First-principles data

TlMgSbBr6 (P312) was studied in r2SCAN0, where its calculated band gap equals 4.25 eV. WPt4 intermetallic (I4/m) (biaxially strained by +2.4% in the (110) plane) was studied in DFT (PBEsol), where its volume equals 15.3 Å³/atom. sodium ruthenium iron phosphide (NaRuFeP2) (I-4m2) was studied in DFT-LDA, where its density of states within about 0.2 eV of the Fermi level equals 0.605 states/eV per atom. Within DFT (PBEsol), LaY2ScP4 (P2/m) is found to have a density of states within about 0.4 eV of the Fermi level of 0.153 states/eV per atom. MnAg3 (Pm-3m) was studied in LDA+SOC (remark: not the ground state), where its net moment equals 1.05 μB/atom. Zr5Ta intermetallic (P-62m) was studied in DFT (PBEsol), where its volume equals 21.6 Å³/atom. Within PET-OMat-S (machine-learned potential), AcLaTl2Te3Se (C2/m) (biaxially strained by -1% in the (001) plane) is found to have a volume of 38.2 Å³/atom. platinum copper fluoride (PtCuF4) (Immm) (uniaxial strain ∥ [100]: +1.5%) was studied in DFT (PBEsol), where its net moment equals 0.09 μB/atom. Within PBEsol+SOC, CoIr3 (I4/mmm) is found to have a net moment of 0.25 μB/atom. Fe2NiAl3 intermetallic (P4/mmm) (in the Fe2IrAl3 lattice) was studied in DFT (PBEsol), where its density of states within about 0.2 eV of the Fermi level equals 0.823 states/eV per atom, its spin polarisation near the Fermi level equals -57.25 % and its largest spin moment on one atom equals 0.489 μB. Experimentally, unstrained CuNbO3 (C2/m) has a volume of 13.54 Å³/atom (diffraction). Within r2SCAN meta-GGA, copper niobium oxide (CuNbO3) (C2/m) (uniaxial strain ∥ [100]: +4.5%) is found to have a volume of 14.1 Å³/atom. In4Al3P4Bi3 (R3m) was studied in PBEsol+D3(BJ) (remark: doubtful: it includes the strain energy of another functional's geometry), where its energy of formation equals 0.01 eV/atom. C14H14N4O4 (P-1) (biaxially strained by +4.5% in the (100) plane) was studied in vdW-DF-cx, where its calculated smallest direct gap equals 1.638 eV. Within MS-PBEl, Ba2HfSTe2Se (Immm) is found to have a mean electron mass of 0.27 m_e. Ag2MgGeS4 (I-42m) was studied in DFT (PBEsol), where its mean electron mass equals 0.16 m_e. PdPbCl6 (R-3m) was studied in r2SCAN+rVV10, where its hole mass (harmonic mean over directions) equals 1.790 m_e.